CuAlTe2 (I-42d): theory against experiment

### Lattice thermal conductivity at 300 K
| source | value | notes |
|---|---|---|
| Boltzmann equation in PET-MAD (on a structure that the potential relaxed and DFT didn't), by the Boltzmann equation in a learned potential | 10.4 W/(m K) | calculated |
| DFT (PBEsol) | 12.36 W/(m K) | calculated |
| Boltzmann equation in r2SCAN+rVV10 | 10.94 W/(m K) | calculated |
| Boltzmann equation in r2SCAN | 9.8 W/(m K) | calculated |
| PET-OMAD-S (machine-learned potential) | 9.728 W/(m K) | calculated |
| Boltzmann equation in the hybrid HSE06 | 8.39 W/(m K) | calculated |
| Boltzmann equation in the hybrid HSE06, by the Boltzmann equation in HSE06 | 8.39 W/(m K) | calculated |
| Boltzmann equation in PET-OMAD (on a structure that the potential relaxed and DFT didn't), by the Boltzmann equation in a learned potential | 9.3 W/(m K) | calculated |
| Boltzmann equation in PET-MAD, on a structure that the potential relaxed and DFT didn't, by the Boltzmann equation in a learned potential | 10.54 W/(m K) | calculated |
| r2SCAN meta-GGA | 10.14 W/(m K) | calculated |
| PET-MAD-S 1.6 (machine-learned potential) | 10.65 W/(m K) | calculated |
| Boltzmann equation in PBEsol | 11.73 W/(m K) | calculated |
| r2SCAN+rVV10 | 11 W/(m K) | calculated |
| PET-OMat-S (machine-learned potential) | 6.773 W/(m K) | calculated |
| measured | 5.6 W/(m K) | thermal conductivity, 300 K, less the electrons' part |

### Lattice constant a
| source | value | notes |
|---|---|---|
| vdW-DF-cx | 6.029 Å | calculated |
| SCAN | 6.016 Å | calculated |
| revTPSS | 6.024 Å | calculated |
| revPBE+D3 | 5.969 Å | calculated |
| DFT (PBEsol) | 6.001 Å | calculated |
| LAK | 6.154 Å | calculated |
| PBE0 | 6.071 Å | calculated |
| BLYP | 6.22 Å | calculated |
| r2SCAN meta-GGA | 6.042 Å | calculated |
| BEEF-vdW | 6.149 Å | calculated |
| revPBE | 6.145 Å | calculated |
| DFT-LDA | 5.936 Å | calculated |
| DFT (PBE) | 6.096 Å | calculated |
| HSE06 hybrid DFT | 6.071 Å | calculated |
| measured | 5.96 Å | experimental value quoted from Hahn et al. |
| measured | 5.976 Å | chalcopyrite, 298 K |

### Lattice constant c
| source | value | notes |
|---|---|---|
| revPBE | 12.19 Å | calculated |
| DFT (PBEsol) | 11.95 Å | calculated |
| BEEF-vdW | 12.15 Å | calculated |
| r2SCANh | 11.97 Å | calculated |
| revTPSS | 11.98 Å | calculated |
| r2SCAN-L | 11.98 Å | calculated |
| PBE0 | 11.99 Å | calculated |
| revPBE+D3 | 11.87 Å | calculated |
| HSEsol | 11.89 Å | calculated |
| DFT-LDA | 11.84 Å | calculated |
| DFT (PBE) | 12.11 Å | calculated |
| HSE06+D3 | 11.79 Å | calculated |
| r2SCAN meta-GGA | 12 Å | calculated |
| HSE06 hybrid DFT | 12.01 Å | calculated |
| measured | 11.8 Å | chalcopyrite, 298 K |

### Debye temperature
| source | value | notes |
|---|---|---|
| HSE06 hybrid DFT | 245.2 K | calculated |
| BEEF-vdW | 232.8 K | calculated |
| DFT (PBEsol) | 242.2 K | calculated |
| PET-OMAD-S (machine-learned potential) | 222.7 K | calculated |
| r2SCAN+rVV10 | 250 K | calculated |
| PET-OMat-S (machine-learned potential) | 223.7 K | calculated |
| r2SCAN meta-GGA | 251.8 K | calculated |
| measured | 303 K | chalcopyrite |

### Band gap
| source | value | notes |
|---|---|---|
| DFT (PBEsol) | 1.14 eV | calculated |
| r2SCAN+rVV10 | 1.70 eV | calculated |
| r2SCAN+D4 | 1.72 eV | calculated |
| HSE06 with spin-orbit coupling | 2.05 eV | calculated |
| r2SCAN meta-GGA | 1.65 eV | calculated |
| DFT (PBE) | 1.01 eV | calculated |
| HSE06 hybrid DFT | 2.21 eV | calculated |
| DFT-LDA | 1.20 eV | calculated |
| PBE0 | 2.83 eV | calculated |
| PBEsol-1/2, on the r2SCAN+rVV10 structure | 2.20 eV | calculated |
| mBJ | 1.87 eV | calculated |
| vdW-DF-C09 | 1.21 eV | calculated |
| HSE06 with spin-orbit coupling, on the r2SCAN+rVV10 structure | 2.05 eV | calculated |
| r2SCAN+rVV10's gap plus its shift to 300 K, by r2SCAN's harmonic phonons, and in part a learned potential's expansion of a structure that it relaxed and DFT didn't, on the r2SCAN+rVV10 structure | 1.53 eV | calculated |
| measured | 2.06 eV | chalcopyrite, 300 K |
| measured | 2.18 eV | single crystal, 80 K, absorption edge from transmission and reflection |

### Density
| source | value | notes |
|---|---|---|
| HSE06+D3 | 5.46 g/cm³ | calculated |
| r2SCAN+rVV10 | 5.31 g/cm³ | calculated |
| r2SCAN meta-GGA | 5.24 g/cm³ | calculated |
| DFT (PBEsol) | 5.334 g/cm³ | calculated |
| HSEsol | 5.35 g/cm³ | calculated |
| B3LYP | 4.94 g/cm³ | calculated |
| HSE06 hybrid DFT | 5.19 g/cm³ | calculated |
| r2SCAN+D4 | 5.3 g/cm³ | calculated |
| DFT (PBE) | 5.11 g/cm³ | calculated |
| r2SCANh | 5.25 g/cm³ | calculated |
| measured | 5.5 g/cm³ | chalcopyrite |
| measured | 5.47 g/cm³ | chalcopyrite, 298 K |